{"formula": "NbMnB2", "sg": "Amm2", "case": "FM ordering", "xc": "GGA-PBE", "length of lattice vector a [angstrom]": 3.049, "cell parameter along the b axis [angstrom]": 3.187, "lattice constant c [angstrom]": 8.261, "volumetric mass density [g/cm³]": 7.011, "average nearest-neighbour interatomic distance [angstrom]": 2.048}
{"formula": "H2CdO2", "sg": "P-3m1", "case": "under uniaxial strain of -1.5% in the [0001] direction", "xc": "GW (G₀W₀@PBE)", "computed energy gap [eV]": 3.2, "expt.": "H2CdO2 (P-3m1): band gap 4.45 eV (nanostructure, 40 nm, optical absorption)"}
{"formula": "rock-salt HfN", "case": "at 1.5 GPa", "xc": "SCAN", "cell volume per atom [Å³ per atom]": 11, "expt.": "HfN (Fm-3m) at ambient pressure: volume 11.53 Å³/atom (diffraction)"}
{"formula": "HfZrTiN3", "sg": "C2/m", "xc": "r²SCAN", "cell volume per atom [Å³ per atom]": 11}
{"formula": "Pb3SnTi2O9", "sg": "P4mm", "xc": "HSEsol", "computed E_g^dir [eV]": 3.349}
{"formula": "Hf2SnGeO8", "sg": "Cmmm", "xc": "DFT-LDA", "remark": "doubtful: it includes the strain energy of another functional's geometry", "formation energy [eV atom⁻¹]": -2.9}
{"formula": "PdAg4Cd2In", "sg": "R-3m", "case": "at 3 GPa", "xc": "GGA-PBE", "DOS within ~0.2 eV of E_F [states/eV per atom]": 0.283}
{"formula": "ζ′-Au5Sn", "case": "-0.8% (10-10) biaxial strain", "xc": "r²SCAN", "remark": "doubtful", "E(ε) − E(0) [meV atom⁻¹]": 0.729}
{"formula": "Mg2MnSe3", "sg": "C2/m", "case": "(100)-plane biaxial strain: +2%, cell clamped out of plane", "xc": "DFT-LDA", "computed energy gap [eV]": 0.7}
{"formula": "SiO2", "sg": "Fddd", "case": "+2.4% uniaxial strain along [001]", "xc": "GGA-PBEsol", "first-shell O bond distance (max.) [angstrom]": 1.629, "mean ε_trans [%]": -0.971}
{"formula": "B6P5N", "sg": "P31m", "xc": "GGA-PBE", "formation energy [eV atom⁻¹]": -0.4}
{"formula": "BaSnS2", "sg": "P21/c", "case": "under uniaxial strain of +2% in the [010] direction", "xc": "GGA-PBEsol", "lowest zone-centre optic mode frequency (negative when imaginary) [cm⁻¹]": 20.36, "average electronic part of the relative permittivity": 7.663, "static refractive index n(0) averaged over directions": 2.768}
{"formula": "TiBiAl2O6", "sg": "R3", "xc": "PET-OMat-S (machine-learned potential)", "lowest zone-centre optic mode frequency (negative when imaginary) [cm⁻¹]": 125.1}
{"formula": "matlockite-type BaFCl", "case": "at 3 GPa", "xc": "r²SCAN", "hole effective mass (harmonic mean over directions) [m0]": 1.430}
{"formula": "GdAgGe", "sg": "P-62m", "case": "-0.8% (0001) biaxial strain", "xc": "DFT-LDA", "computed energy gap [eV]": 0.0}
{"formula": "PbSrTi2O6", "sg": "P4mm", "xc": "LAK", "hole effective mass (harmonic mean over directions) [m0]": 1.528}
{"formula": "CaMgSi", "sg": "Pnma", "case": "under uniaxial strain of +1.6% in the [001] direction", "xc": "GGA-PBEsol", "computed energy gap [eV]": 0.0, "expt.": "unstrained CaMgSi (Pnma): band gap 0.26 eV (photoemission)"}
{"formula": "Y2O3", "sg": "P21/m", "case": "+1.5% biaxial strain in the (010) plane", "xc": "MACE-MPA-0 (machine-learned potential)", "E(ε) − E(0) [meV atom⁻¹]": 6.171, "mean in-plane stress (negative in compression) [GPa]": 4.572}
{"formula": "In2AlPAs2", "sg": "Cm", "xc": "GGA-PBE", "electron effective mass m* [m0]": 0.04}
{"formula": "La2ScAlO6", "sg": "P-6m2", "case": "lattice fixed to that of Y2ScAlO6", "xc": "GGA-PBEsol", "remark": "without LO-TO splitting", "highest Γ-point phonon frequency [cm⁻¹]": 921}
{"formula": "AgNbO3", "sg": "R3c", "xc": "PET-OMat-S+D3(BJ) (machine-learned potential)", "cell volume per atom [Å³ per atom]": 12, "expt.": "AgNbO3 (Pbcm): volume 12.15 Å³/atom (292 K, diffraction)"}
{"formula": "CoPtCuNi", "sg": "P4mm", "xc": "GGA-PBE", "net spin moment [μ_B/atom]": 0.6}
{"formula": "Sr2BiTaO6", "sg": "Pmm2", "case": "lattice fixed to that of Ca2BiTaO6", "xc": "PBE0", "computed E_g^dir [eV]": 3.777}
{"formula": "Ti3VO6", "sg": "R3", "case": "under uniaxial strain of +2.25% in the [11-20] direction", "xc": "GGA-PBEsol", "cell volume per atom [Å³ per atom]": 10}
{"formula": "anatase-type SnO2", "sg": "I41/amd", "xc": "rVV10", "cell volume per atom [Å³ per atom]": 14, "expt.": "SnO2 (P42/mnm): volume 11.92 Å³/atom (diffraction)"}
{"formula": "CsAg4Se3", "sg": "P4/mmm", "xc": "PET-OMAD-S (machine-learned potential)", "lowest zone-centre optic mode frequency (negative when imaginary) [cm⁻¹]": 34.40}
{"formula": "TaNbO5", "sg": "P1", "case": "P1 chemical order, 33% hetero-pairs", "xc": "HSE", "remark": "doubtful: the cells may differ in a second way, such as a distortion that only some of them made, so their differences needn't come from the stated change", "computed energy gap [eV]": 3.7}
{"formula": "MgEuNdP3", "sg": "Pnma", "xc": "PBE+U", "cell volume per atom [Å³ per atom]": 24}
{"formula": "Sn3CdO4", "sg": "Cm", "case": "on the lattice of Sn3GeO4", "xc": "rev-vdW-DF2", "electron effective mass m* [m0]": 0.47}
{"formula": "HfZrGe2O8", "sg": "I-4m2", "case": "-4.5% (001) biaxial strain", "xc": "WC", "computed E_g^dir [eV]": 4.230}
{"formula": "NbTi2MoC4", "sg": "Cmm2", "xc": "MACE-MPA-0 (machine-learned potential)", "lowest zone-centre optic mode frequency (negative when imaginary) [cm⁻¹]": 113.7}
{"formula": "LiMgMnF6", "sg": "C2/c", "xc": "PBE+U", "net spin moment [μ_B/atom]": 0.4}